First-principles data

[HSE06] In2Al5GaSb2As6 (Fmm2): volume = 25.7 Å3/atom
[PBEsol] Zr4NiGa (P4/mcc): volume = 18.8 Å3/atom
[PBEsol] Ta2Ti3Nb4 (Fmmm): volume = 17.2 Å3/atom
[HSE06] SrMn2F6 (C2/m) (remark: not the ground state): volume = 16.0 Å3/atom
[r2SCAN] Ti3CrN4 (Cmmm): volume = 9.4 Å3/atom
[optB88-vdW] Mg2AgInSe4 (I-42m): volume = 27.9 Å3/atom
[r2SCAN+D3(BJ)] In2GaTeSe2 (Cm): volume = 29.9 Å3/atom
[PBEsol] Ru4Rh3 (P63/m): volume = 13.4 Å3/atom
[PET-OMat-S (machine-learned potential)] Hf3NiGe2 (Pnma): volume = 17.9 Å3/atom
[r2SCAN] Cd3SnS2TeSe (Pmm2): volume = 23.9 Å3/atom
[PET-OMat-S (machine-learned potential)] Ba2Ge6Te7Se (Cm): volume = 32.6 Å3/atom
[PBEsol] AgCd2AlTe4 (I-42m): volume = 32.0 Å3/atom
[r2SCAN] Sc3Au2Al4 (C2/m): volume = 18.4 Å3/atom
[PET-OMAD-S (machine-learned potential)] SrPd2In (P63/mmc): volume = 22.9 Å3/atom
[TM] γ-nickel orthosilicate (remark: doubtful): volume = 9.3 Å3/atom [measured: volume 9.30 Å³/atom (293 K, diffraction)]
[PBEsol] Ti3MoCo2Ge3 (Amm2): volume = 14.0 Å3/atom